DFT results

Experiment gives unstrained MnRuAs (P-62m) a volume of 14.76 Å³/atom (diffraction). the manganese ruthenium arsenide MnRuAs (P-62m, #189) (-3% isotropic strain within the (0001) plane) was studied in LAK, where its volume equals 14.8 Å3/atom.